Computed values

ZrNbAlC in P-6m2, no. 187
functional: r2SCAN
unit-cell parameter a: 3.195 Å
unit cell dimension c: 14.30 Å
mass density: 5.862 g cm⁻³
average nearest-neighbour interatomic distance: 2.410 Å
shortest interatomic distance: 2.206 Å

ordered Cs2.5K0.5Bi in P-6m2, no. 187
functional: r2SCAN
unit-cell parameter a: 6.575 Å
unit cell dimension c: 12.05 Å

Sr3MgO in Pm-3m, no. 221, B_O, 1 in every 8 substituted
functional: r2SCAN
unit-cell parameter a: 5.365 Å
avg. dopant–NN distance (6 neighbors): 2.808 Å
relative change in volume per atom: 3.447 %

skippenite (Bi2Se2Te) in R-3m, no. 166, O_Se, 1 in every 14 substituted
functional: r2SCAN+D3(BJ)
unit-cell parameter a: 4.206 Å
avg. dopant–NN distance (3 neighbors): 2.306 Å
relative change in volume per atom: -1.338 %

Sc3VRu4 in R-3m, no. 166, W_V, 1 in every 4 substituted
functional: r2SCAN
unit-cell parameter a: 4.447 Å
unit cell dimension c: 21.79 Å
avg. dopant–NN distance (8 neighbors): 2.672 Å
relative change in volume per atom: 0.697 %

1T-TiSe2, Si_Se, 1 in every 18 substituted
functional: r2SCAN+rVV10
unit-cell parameter a: 3.543 Å
unit cell dimension c: 5.964 Å
avg. dopant–NN distance (3 neighbors): 2.607 Å
relative change in volume per atom: -2.319 %

PtNiF2 in R-3m
functional: r2SCAN
unit-cell parameter a: 2.765 Å
unit cell dimension c: 27.30 Å
mass density: 8.042 g cm⁻³
average nearest-neighbour interatomic distance: 2.163 Å
shortest interatomic distance: 1.962 Å

Ti5Ga3 in I4/mcm, no. 140
functional: r2SCAN
unit-cell parameter a: 10.23 Å
unit cell dimension c: 4.955 Å
mass density: 5.749 g cm⁻³
average nearest-neighbour interatomic distance: 2.641 Å
shortest interatomic distance: 2.478 Å
lab value: a = 10.218 Å (D8_m (W5Si3 type))

CsCdBiBr6 in P312, Hg substituting for Cd, 1 in 6
functional: r2SCAN
unit-cell parameter a: 7.322 Å
unit cell dimension c: 8.154 Å
avg. dopant–NN distance (6 neighbors): 2.833 Å
relative change in volume per atom: 0.206 %

CaNiN in P42/mmc, no. 131, Cu_Ni, 1 in every 8 substituted
functional: r2SCAN
unit-cell parameter a: 3.557 Å
unit cell dimension c: 6.971 Å
avg. dopant–NN distance (2 neighbors): 1.818 Å
relative change in volume per atom: 0.890 %

SrCaRu2O6 in Amm2
functional: r2SCAN
unit-cell parameter a: 7.340 Å
cell parameter along the b axis: 3.182 Å
unit cell dimension c: 9.892 Å

MgAl2O4 spinel in Fd-3m, no. 227, Mo_Mg, 1 in every 8 substituted
functional: r2SCAN
unit-cell parameter a: 8.129 Å

GeAs2Te4 in R-3m, no. 166, Ti_Ge, 1 in every 4 substituted
functional: r2SCAN+rVV10
unit-cell parameter a: 4.091 Å
avg. dopant–NN distance (6 neighbors): 2.838 Å
relative change in volume per atom: -0.196 %

half-Heusler TiRhSb in F-43m, Zr substituting for Ti, 1 in 8
functional: r2SCAN
unit-cell parameter a: 6.131 Å
avg. dopant–NN distance (4 neighbors): 2.693 Å
relative change in volume per atom: 1.281 %

LiBaP in P-6m2, no. 187
functional: r2SCAN
unit-cell parameter a: 4.417 Å
unit cell dimension c: 4.514 Å
mass density: 3.815 g cm⁻³
average nearest-neighbour interatomic distance: 2.835 Å
shortest interatomic distance: 2.550 Å

NiCo3Al2 in P4/mmm, no. 123
functional: PBEsol
unit-cell parameter a: 2.828 Å
unit cell dimension c: 8.277 Å
mass density: 7.260 g cm⁻³
average nearest-neighbour interatomic distance: 2.420 Å
average distance between Ni and its 8 nearest neighbours: 2.393 Å

ilmenite-type LiNbO3, Pd_Li, 1 in every 8 substituted
functional: r2SCAN
unit-cell parameter a: 5.234 Å
unit cell dimension c: 14.40 Å
avg. dopant–NN distance (6 neighbors): 2.289 Å
relative change in volume per atom: 2.189 %

PdPtCo2Ge2 in P4mm, Ga substituting for Ge (next to 4 Co, 1 Pd and 4 Pt), 1 in 8
functional: r2SCAN
unit-cell parameter a: 3.610 Å
unit cell dimension c: 6.290 Å
avg. dopant–NN distance (9 neighbors): 2.513 Å
relative change in volume per atom: 0.382 %

Ca2Cu3ZnGa4 in P-4m2, Al substituting for Ga (site 3 of 3), 1 in 16
functional: r2SCAN
remark: doubtful: the cells may differ in a second way, such as a distortion that only some of them made, so their differences needn't come from the stated change
unit-cell parameter a: 4.190 Å
unit cell dimension c: 10.12 Å
avg. dopant–NN distance (5 neighbors): 2.510 Å

Ag4Al5 in P-1, no. 2
functional: r2SCAN
unit-cell parameter a: 4.965 Å
cell parameter along the b axis: 4.987 Å
unit cell dimension c: 7.325 Å
mass density: 6.377 g cm⁻³
average nearest-neighbour interatomic distance: 2.753 Å
shortest interatomic distance: 2.734 Å

La2YAlO6 in R-3, no. 148, Lu_Y, 1 in every 4 substituted
functional: r2SCAN
unit-cell parameter a: 5.740 Å
unit cell dimension c: 13.63 Å
avg. dopant–NN distance (6 neighbors): 2.188 Å
relative change in volume per atom: -0.539 %

ordered Cd0.5Zn0.5Te in R3m, no. 160, Cu_Zn, 1 in every 7 substituted
functional: r2SCAN
unit-cell parameter a: 4.446 Å
unit cell dimension c: 22.05 Å
avg. dopant–NN distance (4 neighbors): 2.610 Å
relative change in volume per atom: -1.162 %

HfPd5Si in Cmmm, no. 65
functional: r2SCAN
unit-cell parameter a: 5.628 Å
cell parameter along the b axis: 5.632 Å
unit cell dimension c: 6.866 Å
mass density: 11.27 g cm⁻³
average nearest-neighbour interatomic distance: 2.558 Å
average distance between Hf and its 12 nearest neighbours: 2.816 Å

Ti4GeC2Bi in P-6m2, no. 187
functional: r2SCAN
unit-cell parameter a: 3.188 Å
unit cell dimension c: 13.30 Å

Cu11Al in P-62m, no. 189
functional: r2SCAN
unit-cell parameter a: 4.403 Å
unit cell dimension c: 8.325 Å

In3AlP3As in Cm, no. 8
functional: r2SCAN
unit-cell parameter a: 28.06 Å
cell parameter along the b axis: 4.124 Å
unit cell dimension c: 7.140 Å

Ge13Si in R3, no. 146, P_Ge (site 5 of 5), 1 in every 52 substituted
functional: r2SCAN
unit-cell parameter a: 10.59 Å
unit cell dimension c: 9.806 Å
avg. dopant–NN distance (4 neighbors): 2.414 Å
relative change in volume per atom: 0.303 %

Hg3AsS4Cl in P63mc, no. 186, Br_Cl, 1 in every 4 substituted
functional: HSE06
unit-cell parameter a: 7.491 Å
unit cell dimension c: 9.889 Å
avg. dopant–NN distance (3 neighbors): 2.999 Å
relative change in volume per atom: 0.835 %

TaRu3Ni3Al5 in P4mm, no. 99, Mn_Ru (next to 8 Al, 1 Ni and 5 Ru), 1 in every 12 substituted
functional: PBEsol
unit-cell parameter a: 2.984 Å
unit cell dimension c: 17.41 Å
avg. dopant–NN distance (14 neighbors): 2.739 Å
relative change in volume per atom: -0.323 %

CdZn2SSe2 in C222, no. 21
functional: HSE06
unit-cell parameter a: 3.957 Å
cell parameter along the b axis: 6.962 Å
unit cell dimension c: 9.306 Å
mass density: 5.611 g cm⁻³
average nearest-neighbour interatomic distance: 2.493 Å
average distance between Se and its 4 nearest neighbours: 2.574 Å

La2Hf2O5Se2 in I4/mmm, no. 139
functional: HSE06
unit-cell parameter a: 4.055 Å
unit cell dimension c: 24.73 Å
mass density: 7.125 g cm⁻³
average nearest-neighbour interatomic distance: 2.310 Å
shortest interatomic distance: 1.933 Å

KCuSe in P63/mmc, no. 194
functional: HSE06
unit-cell parameter a: 4.199 Å
unit cell dimension c: 9.690 Å
mass density: 4.076 g cm⁻³
average nearest-neighbour interatomic distance: 2.759 Å
shortest interatomic distance: 2.424 Å
lab value: a = 4.18 Å